Simulation summary

[r²SCAN+D3(BJ)] Tl6Al2Ga4S3Se9 in #8: volume = 27.0 Å³ per atom
[GFN1-xTB (tight binding)] ordered AlSb0.25P0.25As0.5 in #6: volume = 22.3 Å³ per atom
[MACE-MPA-0 (machine-learned potential)] BaZrO3 in #74: volume = 15.4 Å³ per atom; vs measured: BaZrO3 (Pm-3m): volume 14.73 Å³/atom (diffraction)
[PET-MAD-S 1.6 (machine-learned potential)] TiNbRu2 in #225: volume = 15.4 Å³ per atom
[DFT-PBE] Ta2WMo3 in Amm2: volume = 16.6 Å³ per atom
[DFT (LDA)] SnHfSiO6 in #3: volume = 19.6 Å³ per atom
[DFT-PBEsol] rock-salt TiC in #225: volume = 9.9 Å³ per atom; vs measured: volume 10.13 Å³/atom (diffraction)
[DFT-PBEsol] In4O3Te3 in #8: volume = 22.8 Å³ per atom
[DFT-PBE] w-AlN: volume = 10.6 Å³ per atom; vs measured: volume 10.43 Å³/atom (diffraction)
[PET-MAD-S 1.6 (machine-learned potential)] Ti in #191: volume = 17.1 Å³ per atom; vs measured: Ti (P63/mmc): volume 17.66 Å³/atom (diffraction)
[DFT-PBE] SrPbTiSnO6 in #216: volume = 13.2 Å³ per atom
[DFT (LDA)] GeBi2Te4 in #166: volume = 31.0 Å³ per atom; vs measured: volume 29.61 Å³/atom (diffraction)